## monoclinic yttrium chloride [C2/m]
B3LYP results
remark: it relaxed far from the starting structure
cell parameter a: 7.063 Å
b: 12.234 Å
c-axis lattice parameter: 9.918 Å
crystallographic angle β: 103.94 deg
measured: a = 6.92, b = 11.94, c = 6.44 Å (diffraction, on the paper's own axes)

## cubic rubidium [Im$\bar{3}$m]
PBE results
cell parameter a: 5.669 Å
measured: a = 5.63 Å (bcc)

## MoSi2-type Hf$_2$Cu
r2SCAN results
volume: 18.5 A^3/atom
measured: volume 18.64 Å³/atom (diffraction)

## BeTe [F-43m], on the r2SCAN structure
DD-r2SCANH with spin-orbit coupling results
computed minimum direct energy gap: 4.47 eV
measured: smallest direct gap 4.1 eV (298 K)

## cubic pyrochlore silver antimonate
rev-vdW-DF2 results
volume: 13.9 A^3/atom
measured: volume 13.44 Å³/atom (298 K, diffraction)

## strontium hexaferrite (SrFe$_{12}$O$_{19}$)
revPBE results
volume: 11.1 A^3/atom
measured: volume 10.81 Å³/atom (293 K, diffraction)

## spinel iron chromium sulfide
MS2 results
formation energy per atom: -0.85 eV/atom
measured: formation enthalpy -488 kJ/mol (at 298 K, by galvanic cell measurements)

## MgCr2O4 [Cmcm]
revTPSS results
cell parameter a: 2.840 Å
b: 9.497 Å
c-axis lattice parameter: 9.693 Å
measured: a = 2.851, b = 9.489, c = 9.679 Å (powder, X-ray diffraction, on the paper's own axes)

## CoTiO3 [R-3]
RPBE results
remark: the highest of several in any direction
LO phonon frequency at Γ: 663 cm^-1

## Li2EuGeS4 [I-42m]
LDA results
cell parameter a: 6.410 Å
c-axis lattice parameter: 7.354 Å
measured: a = 6.545, c = 7.696 Å

## monoclinic Tl$_3$CuNb$_2$Se$_{12}$ [P2$_1$/c], on the r2SCAN+rVV10 structure
HSE06 with spin-orbit coupling results
computed minimum direct energy gap: 1.62 eV

## orthorhombic barium bromide
rev-vdW-DF2 results
volume: 33.6 A^3/atom
measured: volume 33.90 Å³/atom (diffraction)

## bcc cesium
r2SCAN results
net spin moment: 0.00 μB per atom

## Tl2S [R3]
r2SCAN results
formation energy per atom: -0.45 eV/atom
measured: Tl2S (anti-CdI2 type): formation enthalpy -97 kJ/mol

## orthorhombic Cs$_2$MgGe$_3$Se$_8$ [P2$_1$2$_1$2$_1$]
r2SCAN results
computed electronic band gap: 1.96 eV
measured: band gap 2.04 eV (orthorhombic)

## orthorhombic Cs$_2$Sb [Pnma]
r2SCAN0 results
computed electronic band gap: 1.53 eV

## Tl3AsS4 [Pnma]
r2SCAN results
formation energy per atom: -0.40 eV/atom

## C15 NbCo2 [Fd-3m]
LAK results
cell parameter a: 6.968 Å
measured: a = 6.777 Å (MgCu2 type)

## cubic cadmium oxide [Fm$\bar{3}$m]
BEEF-vdW results
remark: without LO-TO splitting
ω$_{max}$(Γ): 228 cm^-1
measured: highest zone-centre phonon 262 cm⁻¹ (rocksalt, infrared measurements)

## CdSiP2 [I-42d]
B3LYP results
volume: 22.1 A^3/atom

## rock-salt gadolinium arsenide
r2SCANh results
cell parameter a: 5.891 Å
measured: a = 5.854 Å

## cubic perovskite KMnF3 [Pm-3m]
r2SCAN+rVV10 results
remark: in its own antiferromagnetic order
net spin moment: 0.00 μB per atom

## Aurivillius-phase strontium bismuth niobate [Cmc2$_1$]
MS2 results
formation energy per atom: -2.34 eV/atom

## orthorhombic CsYHgSe$_3$ [Cmcm]
PBE results
volume: 32.8 A^3/atom
measured: volume 30.65 Å³/atom (153 K, diffraction)